How well do first-principles methods describe (NH4)2PO3F·H2O (P21/c)?

### Volume
| source | value | notes |
|---|---|---|
| experiment | 9.20 Å³/atom | diffraction |
| r2SCAN+rVV10 | 8.77 Å³/atom | calculated |